Computed values

* Br1 Cl2 Cs1 Sn1 in Cm: PBEsol ρ_calc 3.730 g/cm3, nearest-neighbor distance averaged over all atoms 2.895 angstrom, lattice parameter a 7.816 angstrom, unit-cell edge length b 7.815 angstrom, lattice constant c 5.872 angstrom, angle β between the conventional lattice vectors a and c 92.46 deg
* calcium magnesium silicide in P6₃mc: PBEsol ρ_calc 2.308 g/cm3, nearest-neighbor distance averaged over all atoms 2.817 angstrom, lattice parameter a 4.593 angstrom, lattice constant c 7.285 angstrom, average distance from the Si site to its 10 nearest neighbors 3.059 angstrom
* Br3 F1 Na4 in Pm3̄m: r2SCAN ρ_calc 3.076 g/cm3, nearest-neighbor distance averaged over all atoms 2.871 angstrom, lattice parameter a 5.742 angstrom, average distance between F and its 6 nearest neighbours 2.871 angstrom, average distance between Br and its 6 nearest neighbours 2.871 angstrom
* Al2 Co3 in R3̄m: r2SCAN ρ_calc 5.970 g/cm3, nearest-neighbor distance averaged over all atoms 2.463 angstrom, lattice parameter a 4.942 angstrom, lattice constant c 18.21 angstrom, mean distance between the Al site and its first-shell neighbors 2.506 angstrom
* Al1 Cd1 Ti6 Zn4 in C2/m: PBEsol ρ_calc 6.147 g/cm3, nearest-neighbor distance averaged over all atoms 2.764 angstrom, lattice parameter a 7.951 angstrom, unit-cell edge length b 7.866 angstrom, lattice constant c 6.280 angstrom, angle β between the conventional lattice vectors a and c 108.8 deg
* Br4 In1 Rb2 Tl1 in P2/m: r2SCAN ρ_calc 4.279 g/cm3, nearest-neighbor distance averaged over all atoms 3.380 angstrom, lattice parameter a 8.311 angstrom, unit-cell edge length b 4.814 angstrom, lattice constant c 8.335 angstrom, angle β between the conventional lattice vectors a and c 109.5 deg
* Hf2 S3 Se3 Sn1 in R3: r2SCAN+rVV10 ρ_calc 6.103 g/cm3, nearest-neighbor distance averaged over all atoms 2.580 angstrom, lattice parameter a 6.442 angstrom, lattice constant c 18.37 angstrom, average distance from the Sn site to its 6 nearest neighbors 2.647 angstrom
* Li2ZnGeTe4 in I-4: r2SCAN ρ_calc 4.585 g/cm3, nearest-neighbor distance averaged over all atoms 2.650 angstrom, lattice parameter a 6.389 angstrom, lattice constant c 11.75 angstrom, average distance from the Li site to its 4 nearest neighbors 2.771 angstrom
* Ag2 Si2 Y1 in I4/mmm: r2SCAN ρ_calc 6.520 g/cm3, nearest-neighbor distance averaged over all atoms 2.574 angstrom, lattice parameter a 4.138 angstrom, lattice constant c 10.73 angstrom, average distance from the Ag site to its 4 nearest neighbors 2.580 angstrom
* In2 P1 Sb1 in R3m: r2SCAN ρ_calc 5.236 g/cm3, nearest-neighbor distance averaged over all atoms 2.650 angstrom, lattice parameter a 4.404 angstrom, lattice constant c 43.32 angstrom, average distance from the In site to its 4 nearest neighbors 2.704 angstrom
* Ti2PtAl3 in P3m1: r2SCAN ρ_calc 6.362 g/cm3, nearest-neighbor distance averaged over all atoms 2.705 angstrom, lattice parameter a 2.922 angstrom, lattice constant c 13.12 angstrom, average distance from the Pt site to its 12 nearest neighbors 2.771 angstrom
* Al6 Ba2 In1 Mg1 in C222: r2SCAN ρ_calc 3.817 g/cm3, nearest-neighbor distance averaged over all atoms 2.899 angstrom, lattice parameter a 6.560 angstrom, unit-cell edge length b 11.63 angstrom, lattice constant c 6.567 angstrom, average distance between Mg and its 4 nearest neighbours 2.795 angstrom
* Ge1 Mg4 O8 Si1 in P3m1: r2SCAN ρ_calc 3.611 g/cm3, nearest-neighbor distance averaged over all atoms 1.802 angstrom, lattice parameter a 5.968 angstrom, lattice constant c 4.858 angstrom, average distance between Si and its 4 nearest neighbours 1.646 angstrom, average distance between Ge and its 4 nearest neighbours 1.765 angstrom
* Au1 Cu1 La2 Sn2 Zn4 in Amm2: r2SCAN ρ_calc 8.082 g/cm3, nearest-neighbor distance averaged over all atoms 2.677 angstrom, lattice parameter a 6.222 angstrom, unit-cell edge length b 6.228 angstrom, lattice constant c 11.00 angstrom, average distance between Sn and its 5 nearest neighbours 2.725 angstrom
* AGS in R3̄m: r2SCAN ρ_calc 4.920 g/cm3, nearest-neighbor distance averaged over all atoms 2.378 angstrom, lattice parameter a 3.586 angstrom, lattice constant c 21.97 angstrom, shortest interatomic distance involving Ag 2.354 angstrom [experiment: AgGaS2 (chalcopyrite, I-42d): density = 4.72 g/cm³ (X-ray)]
* In2 Ni2 Sb1 Sn1 in P4̄m2: PBEsol ρ_calc 8.286 g/cm3, nearest-neighbor distance averaged over all atoms 2.661 angstrom, lattice parameter a 4.372 angstrom, lattice constant c 6.160 angstrom, average distance from the Ni site to its 8 nearest neighbors 2.674 angstrom
* Ga1 Hg1 I4 in P1̄: r2SCAN+D3(BJ) ρ_calc 5.503 g/cm3, nearest-neighbor distance averaged over all atoms 2.566 angstrom, lattice parameter a 7.237 angstrom, unit-cell edge length b 7.321 angstrom, lattice constant c 10.48 angstrom, mean distance between the I site and its first-shell neighbors 2.614 angstrom
* Ag1 Ga1 Hg2 O4 in I4̄2m: r2SCAN ρ_calc 8.617 g/cm3, nearest-neighbor distance averaged over all atoms 2.018 angstrom, lattice parameter a 5.255 angstrom, lattice constant c 8.970 angstrom, average distance from the Hg site to its 4 nearest neighbors 2.255 angstrom
* spinel Sc₂MgSe₄: r2SCAN ρ_calc 4.095 g/cm3, nearest-neighbor distance averaged over all atoms 2.607 angstrom, lattice parameter a 11.17 angstrom, average distance from the Mg site to its 4 nearest neighbors 2.566 angstrom [experiment: a = 11.128 Å (powder X-ray diffraction)]
* Mg2SiGeSe6 in R3: r2SCAN ρ_calc 4.726 g/cm3, nearest-neighbor distance averaged over all atoms 2.516 angstrom, lattice parameter a 6.485 angstrom, lattice constant c 18.04 angstrom, average distance between Ge and its 6 nearest neighbours 2.564 angstrom, average distance between Si and its 6 nearest neighbours 2.474 angstrom
* Cd2 Se1 Te3 Zn2 in Cm: r2SCAN ρ_calc 5.629 g/cm3, nearest-neighbor distance averaged over all atoms 2.620 angstrom, lattice parameter a 14.63 angstrom, unit-cell edge length b 4.378 angstrom, lattice constant c 7.644 angstrom, angle β between the conventional lattice vectors a and c 100.0 deg
* Nb1 Se8 Ta3 in R3m: r2SCAN+D3(BJ) ρ_calc 7.929 g/cm3, nearest-neighbor distance averaged over all atoms 2.586 angstrom, lattice parameter a 6.908 angstrom, lattice constant c 19.27 angstrom, average distance between Ta and its 6 nearest neighbours 2.593 angstrom, average distance between Nb and its 6 nearest neighbours 2.600 angstrom
* As2 B3 Ga5 N6 in P3m1: PBEsol ρ_calc 5.523 g/cm3, nearest-neighbor distance averaged over all atoms 1.824 angstrom, lattice parameter a 3.012 angstrom, lattice constant c 23.54 angstrom, mean distance between the B site and its first-shell neighbors 1.731 angstrom
* Hf2 S1 Sn1 Te5 in Cm: rVV10 ρ_calc 6.719 g/cm3, nearest-neighbor distance averaged over all atoms 2.786 angstrom, lattice parameter a 7.234 angstrom, unit-cell edge length b 12.16 angstrom, lattice constant c 6.438 angstrom, angle β between the conventional lattice vectors a and c 90.77 deg